With HSE06 hybrid DFT, we obtain for Sn3HgPb2S6 (C2/m) a calculated minimum direct band gap of 0.704 eV and a median optical transition energy of 2.818 eV.

Calculations on NaLaSeSO8 (P3m1) (using the LaAgSeSO8 cell parameters) with SCAN yield a calculated minimum direct band gap of 4.348 eV.

With r2SCAN+D4, we obtain for Zn3CdO4 (R-3m) ((0001) in-plane biaxial strain of -2%) a calculated minimum direct band gap of 0.892 eV. In the lab, Zn3CdO4 (alloy, P63mc) shows a band gap of 2.46 eV (film, near-band-edge luminescence).

With SCAN0, we obtain for C8H4N2 (P21/c) a calculated minimum direct band gap of 5.206 eV.